Calculated properties

We ran CHGNet 0.3.0 (machine-learned potential) on CdCoO2 [P4/mmm] (remark: not the ground state) and found that its lowest zone-center optical phonon frequency (negative if imaginary) is -227.9 1/cm.

We ran LDA on PtAu [R3̄m] (remark: doubtful: it includes the strain energy of another functional's geometry) and found that its ΔE (vs. Pm phase) is -32.85 meV per atom.

We ran GFN1-xTB (tight binding) on AlB₃N₃As [P3m1] and found that its mean atomic volume is 11.3 Å³ per atom.

When CeAlSn [I41md] is calculated with PBEsol, the enthalpy of formation is -0.42 eV per atom.

When RbAlSiO₄ [P6₃] (at the lattice parameters of KAlSiO₄) is calculated with PBE, the mean distance to the closest neighbouring atom is 1.847 Å and the average Rb-site bond length (9 nearest neighbors) is 3.024 Å.

We ran PBEsol on Li₂FeP₂S₆ [P312] (under biaxial strain of +1.5% in the (0001) plane) and found that its mean atomic volume is 18.4 Å³ per atom.

When ScIn₂AlO₆ [R3] (+1% [11̄00] uniaxial strain) is calculated with PBEsol (remark: doubtful: the differences between the cells may be largely numerical noise or rounding), the CBM effective mass is 0.32 m_e.

We ran PET-OMAD-S (machine-learned potential) on α-Ti [P63/mmc] and found that its mean atomic volume is 16.7 Å³ per atom. When it is measured, the volume is 17.66 Å³/atom (diffraction).

When GeSi₅ [Imm2] (under 8 GPa pressure) is calculated with PBEsol (remark: without LO-TO splitting), the highest Γ-point phonon frequency is 543 1/cm.

We ran optB88-vdW on MgCN₂ [R3̄m] and found that its calculated E_g^dir is 4.622 eV.

When RuCuGa4 [Pmmm] (-0.75% biaxial strain in the (001) plane) is calculated with LDA, the electronic density of states near the Fermi level (within about 0.2 eV) is 0.348 states/eV per atom, the E_strain is 1.054 meV per atom and the mean in-plane stress σ_∥ (positive = tensile) is -1.467 GPa.

When GaB₅P₆ [Cm] (under biaxial strain of -0.75% in the (001) plane) is calculated with PBE, the distance from phosphorus to the furthest atom in its first coordination sphere is 2.248 Å and the lattice strain perpendicular to the (001) planes is 0.132 %.

We ran PBEsol on SiGe [Pmma] and found that its mean atomic volume is 21.4 Å³ per atom.

We ran AM05 on Sb₂SiO₅ [Cmc2₁] and found that its calculated band-gap energy is 2.39 eV.

We ran r2SCAN on Co3Pd5Ni2 [P3m1] (at 7.5 GPa) and found that its net magnetic moment μ is 0.90 Bohr magnetons per atom.

We ran PBE+D3(BJ) on NiClI [R3m] (under 1 GPa pressure) and found that its lowest zone-center optical phonon frequency (negative if imaginary) is 112.2 1/cm.